Simulation summary

1. Rh3Si2 (space group P-3m1), +3% biaxial strain in the (10-10) plane: DFT (PBE) density of states within about 0.2 eV of the Fermi level 0.261 states/eV per atom
2. laitakarite (Bi₄Se₃) (space group R-3m, no. 166), +3% biaxial strain in the (11-20) plane, other dimensions held: GFN1-xTB (tight binding) energy relative to the unstrained cell 22.05 meV/atom, mean in-plane stress, positive in tension 3.590 GPa
3. LaBi₂FeO₆ (space group R3, no. 146), at 10 GPa: LAK (remark: doubtful) mean electron effective mass 4.26 electron masses
4. Sn2PbSi (space group Pmm2), +0.75% biaxial strain in the (001) plane: DFT (PBE) volume 34.1 Å³ per atom
5. AuBiZr₂O₆ (space group P4/mmm, no. 123), at 1.5 GPa: DFT (PBE) volume 13.9 Å³ per atom
6. CoAgZn₂ (space group P4/mmm, no. 123), +0.5% biaxial strain in the (001) plane: PET-MAD-S 1.6 (machine-learned potential) (remark: without LO-TO splitting) highest zone-center phonon frequency 238 cm⁻¹
7. TaWS₂Se₂ (space group P3m1, no. 156), at 6 GPa: LDA (VWN) theoretical band gap 0.00 eV
8. Ge₃Si₃N₈ (space group Imm2, no. 44), +3% biaxial strain in the (001) plane, other dimensions held: DFT-LDA (remark: without LO-TO splitting) highest zone-center phonon frequency 846 cm⁻¹
9. Ni₂Cu₃ (space group I4/mmm, no. 139), +3% uniaxial strain along [110], other dimensions held: DFT (PBE) (remark: doubtful) density of states within about 0.2 eV of the Fermi level 0.852 states/eV per atom
10. Ga₆N₅P (space group P3m1, no. 156): GFN1-xTB (tight binding) lowest optical phonon at the zone centre (negative if imaginary) 43.60 cm⁻¹
11. Bi₂FeAlO₆ (space group R3, no. 146): PBEsol0 (remark: not the ground state) theoretical band gap 3.95 eV
12. InGa₇Sb₈ (space group P3m1, no. 156): PET-MAD-S 1.6+D3(BJ) (machine-learned potential) elastic constant C44 23.13 GPa, Poisson's ratio (Hill average) 0.259, Vickers hardness (empirical estimate) 4.341 GPa, longitudinal speed of sound in a polycrystal 3.967 km/s, transverse speed of sound in a polycrystal 2.263 km/s, elastic Debye temperature 243.3 K
13. Cu₂AuAl (space group Fm-3m, no. 225): r2SCAN meta-GGA density of states within about 0.2 eV of the Fermi level 0.247 states/eV per atom, mean Fermi velocity 13.06 10⁵ m/s
14. LiAg₇ (space group Fm-3m, no. 225), -0.8% uniaxial strain along [110]: PET-OMAD-S (machine-learned potential) energy relative to the unstrained cell 0.372 meV/atom, uniaxial stress, positive in tension -0.903 GPa
15. MgI₂ (space group R-3m, no. 166), -1.6% biaxial strain in the (0001) plane: PBE+D3(BJ) energy relative to the unstrained cell 3.521 meV/atom, mean in-plane stress, positive in tension -1.029 GPa
16. Si₂GeSn (space group R3m, no. 160), +2.4% uniaxial strain along [1-100]: rSCAN theoretical band gap 0.00 eV
17. Ru₃Co₄Ni (space group Amm2, no. 38): DFT (PBEsol) density of states within about 0.2 eV of the Fermi level 1.192 states/eV per atom, spin polarisation near the Fermi level -4.67 %, largest spin moment on one atom 1.423 μB
18. Zr₂CN (space group P4/mmm, no. 123): DFT-LDA density of states within about 0.2 eV of the Fermi level 0.250 states/eV per atom, mean Fermi velocity 8.009 10⁵ m/s
19. beta-Si₃N₄, +2.4% biaxial strain in the (0001) plane: GFN1-xTB (tight binding) energy relative to the unstrained cell 16.31 meV/atom, mean in-plane stress, positive in tension 9.348 GPa
20. YHfCo₁₁ (space group Imm2, no. 44), +3.38% shear strain between [001] and [010]: DFT (PBEsol) mean distance to the nearest neighbour 2.376 Å, shortest distance from Y to its first shell of neighbours 2.742 Å, longest distance from Y to its first shell of neighbours 3.272 Å
21. SnSiS₄ (space group I-4, no. 82): HSE06 hybrid DFT theoretical band gap 3.21 eV
22. BaSb2 (space group P21/m): DFT (PBE) volume 36.4 Å³ per atom
23. FeB-type TiSi (space group Pnma), +2.25% biaxial strain in the (001) plane: r2SCAN meta-GGA lattice constant a 6.656 Å, lattice constant b 3.716 Å, lattice constant c 4.936 Å, density 4.132 g/cm³, mean distance to the nearest neighbour 2.491 Å, shortest distance from Si to its first shell of neighbours 2.419 Å [experiment: TiSi (Pnma): a = 6.55, b = 3.64, c = 4.99 Å (published cell of synthetic TiSi, on the paper's own axes); unstrained TiSi (orthorhombic, Pnma): density 4.32 g/cm³ (theoretical density)]
24. K2SeBr6 (space group Fm-3m), +1% uniaxial strain along [110]: PET-OMat-S (machine-learned potential) volume 34.3 Å³ per atom [experiment: unstrained K2SeBr6 (Fm-3m): volume 30.91 Å³/atom (diffraction)]
25. NbOCl₃ (space group P4₂/mnm, no. 136): r2SCAN+D3(BJ) theoretical band gap 2.77 eV
26. Mo₂SSe₃ (space group P3m1, no. 156), +0.75% biaxial strain in the (0001) plane: PBE+D3(BJ) (remark: doubtful) static dielectric constant 14.5
27. Sc₃InN₄ (space group C2/m, no. 12), -1% biaxial strain in the (001) plane: DFT (PBEsol) longest distance from Sc to its first shell of neighbours 2.283 Å, strain normal to the (001) plane 0.549 %
28. MoRuCuAl₆ (space group I4mm, no. 107): PET-OMat-S (machine-learned potential) formation energy -0.04 eV per atom
29. AlSb (space group F-43m): PW91 shear modulus (Hill average) 29.36 GPa, Young's modulus (Hill average) 73.73 GPa, energy relative to the wurtzite structure -6.92 meV/atom [experiment: shear modulus 33 GPa (polycrystal, 298 K), Young's modulus 79.4 GPa (zincblende, isotropic polycrystal average)]
30. ScIn₂GaN₄ (space group Cm, no. 8), -0.5% biaxial strain in the (001) plane: DFT-LDA (remark: doubtful) hole mass (harmonic mean over directions) 1.138 m_e
31. GaAl₂Sb₃ (space group P3m1, no. 156): HSE06@PBE theoretical band gap 1.16 eV
32. CsCl-type NiAl, +0.75% biaxial strain in the (111) plane: DFT-LDA density of states within about 0.2 eV of the Fermi level 0.401 states/eV per atom, mean Fermi velocity 7.162 10⁵ m/s, energy relative to the unstrained cell 1.722 meV/atom, mean in-plane stress, positive in tension 3.071 GPa